Simulation summary

Task: estimate the r2SCAN result for Cs2AgO (C2/m, #12).
Answer: formation energy -0.73 eV atom⁻¹

Task: estimate the r2SCAN result for Gd2LuPt2 (R-3, #148).
Answer: rigidity modulus 21 GPa and tensile modulus 58 GPa

Q: What does HSE06+D3 give for Tl5Se2I (I4/mcm, #140)?
A: The net magnetic moment μ is 0.00 μ_B/atom.

Task: estimate the r2SCAN result for Lu3YN4 (R-3m, #166).
Answer: volume 13.6 Å3/atom

Q: What does r2SCAN give for Ba3Nb5O10 (I4mm, #107)?
A: The mass density is 6.66 g/cm^3, the E_hull (compound itself excluded from the hull) is 36 meV/atom, the E_coh is 6.52 eV atom⁻¹ and the total density of states (TDOS) at E_F is 0.14 per eV per atom.

Task: estimate the r²SCAN+U result for NaV2Br6 (Fdd2, #43).
Answer: energy advantage of parallel spin alignment over the best alternative arrangement 9 meV per magnetic atom

Q: What does r2SCAN give for Mn3BiSb2 (P63/mmc, #194)?
A: The maximum atomic magnetic moment μ_max is 3.99 Bohr magnetons, the saturation magnetisation μ_0M_s is 0.99 T, the Fermi-level spin polarization magnitude is 5 % and the energy advantage of parallel spin alignment over the best alternative arrangement is 73 meV per magnetic atom.

Task: estimate the r2SCAN result for CaAlAcO4 (I4mm, #107).
Answer: mass density 6.65 g/cm^3, E_hull (compound itself excluded from the hull) 58 meV/atom and E_coh 6.37 eV atom⁻¹

Task: estimate the r²SCAN+D4 result for CPNCl2 (Pnma, #62).
Answer: mass density 1.92 g/cm^3 and E_hull (compound itself excluded from the hull) 478 meV/atom

Q: What does r2SCAN give for Nb2Ni2In (Cmmm, #65) (NM calculation)?
A: The rigidity modulus is 71 GPa and the tensile modulus is 187 GPa.

Q: What does r²SCAN+D4 give for AlOF (P3m1)?
A: The net magnetic moment μ is 0.00 μ_B/atom.

In experiments on FeSO4 (Cmcm), the density is 3.65 g/cm³ (α, CrVO4 type, powder, X-ray density).
Task: estimate the r²SCAN+U result for α-iron(II) sulphate (Cmcm, #63).
Answer: mass density 3.62 g/cm^3

Q: What does r²SCAN+U give for nickel(II) metaborate (C2, #5)?
A: The formation energy is -2.21 eV atom⁻¹.

Task: estimate the PBE result for LuScIr2 (Fm-3m, #225).
Answer: rigidity modulus 56 GPa and tensile modulus 150 GPa

Q: What does r2SCAN give for PdHgPb (I4/mmm)?
A: The volume is 23.8 Å3/atom.

In the lab, Rb2SnCl6 (Fm-3m) shows an optical gap of 4.42 eV (powder, diffuse reflectance).
Task: estimate the DD-RSH-CAM with spin-orbit coupling result for vacancy-ordered double perovskite rubidium hexachlorostannate(IV) (Fm-3m, #225).
Answer: theoretical E_gap 6.04 eV